Compound & Space group & System & Functional & Remark & Result & measured \\
\hline
AgGaSSe & I2_12_12_1, No. 24 & - & DFT-LDA & - & volume 21.8 Å³/atom & - \\
HfSSe & P3m1, No. 156 & isolated sheet, layer number N = 1 & r2SCAN+rVV10 & doubtful: it includes the strain energy of another functional's geometry & formation energy -1.65 eV/atom & - \\
Ag5Pb2O6 & P-31m & neutral Pb vacancy, 26-atom cell & r²SCAN & doubtful & density of states within about 0.4 eV of the Fermi level 0.405 states/eV per atom & - \\
chromium triiodide (CrI3) & - & isolated sheet & GGA-PBEsol & - & largest spin moment on one atom 2.892 μB & - \\
magnesium zinc oxide (Mg5ZnO6) & C2/m, No. 12 & (100)-oriented surface, 6.3 Å thin film & rigid-ion Morse (force field) & - & surface energy 1.10 J/m2 & - \\
ordered Sc0.5In0.5N & P4/mmm, No. 123 & (110)-oriented surface, 9.1 Å thin film & HSEsol & - & electron affinity 3.40 eV & - \\
cubic CsPbCl3 & Pm-3m & - & GW (G₀W₀@PBE) & - & calculated band gap 3.53 eV & - \\
ordered Sc0.5Al0.5N & C2/m, No. 12 & sulfur on the nitrogen site (next to 3 Al and 3 Sc), 1/24 substitution & GGA-PBEsol & - & substitution energy 2.16 eV & - \\
α-cristobalite silica & - & (001)-oriented surface, 7.1 Å thin film & HSE06@PBE & - & electron affinity 4.07 eV & SiO2 (phase not stated): electron affinity = 0.9 eV \\
InSe & R3m & sheet, 3 layers & PBE+D3(BJ) & - & electron affinity 4.65 eV & InSe (layered, R3m): electron affinity = 4.45 eV (few layers) \\
ilmenite cadmium titanate & - & (10-11)-oriented surface, 4.3 Å thin film & r²SCAN & - & ionization potential 6.06 eV & - \\
TiNbRu4Al2 & R-3m & (10-10) surface, 3.7 Å film & r²SCAN & - & work function 4.23 eV & - \\
SbScSe2Te & R3m, No. 160 & - & PBE+D3(BJ) & without LO-TO splitting & highest zone-center phonon 254 cm-1 & - \\
BaS3Se & P2_1/m, No. 11 & (100)-oriented surface, 16.3 Å thin film & GGA-PBEsol & - & surface energy 0.32 J/m2 & - \\
HfTiSi2 & P21/m & - & DFT-LDA & - & shortest distance between two atoms 2.393 Å & - \\
CSi2N4 & P21/m & (010) surface, 6.9 Å film & GGA-PBE & doubtful: it includes the strain energy of another functional's geometry & surface energy 1.65 J/m2 & - \\
ordered NiSi0.5Ge0.5 & Pmc2_1, No. 26 & (010)-oriented surface, 5.7 Å thin film & GGA-PBE & - & surface energy 1.90 J/m2 & - \\
ordered CdS0.5Se0.5 & P3m1, No. 156 & arsenic on the selenium site (site 1 of 3), 1/9 substitution & r²SCAN & doubtful: the moment doesn't fit the electron count, so bands are partly filled on this k-mesh & net spin moment of the cell 0.556 μB; largest spin moment on one atom 0.139 μB & - \\
hafnium tantalum carbide (HfTaC2) & R-3m, No. 166 & - & GGA-PBE & - & formation energy -0.87 eV/atom & - \\
intermetallic BeVMn & Ama2, No. 40 & (010)-oriented surface, 3.9 Å thin film & GGA-PBEsol & doubtful & density of states within about 0.2 eV of the Fermi level 0.912 states/eV per atom & - \\
epsilon-lutetium sulfide & - & (0001)-oriented surface, 9.0 Å thin film & HSE06@PBE & - & ionization potential 7.80 eV & - \\
Pb3S2Se2Sn & - & isolated sheet & WC & doubtful: it includes the strain energy of another functional's geometry & formation energy -0.42 eV/atom & - \\
SnGeSe2 & - & sheet & GGA-PBE & doubtful & ionization potential 4.33 eV & - \\
MnP-type NiSi & Pnma & (110) surface, 4.2 Å film & GGA-PBEsol & - & surface energy 2.18 J/m2 & - \\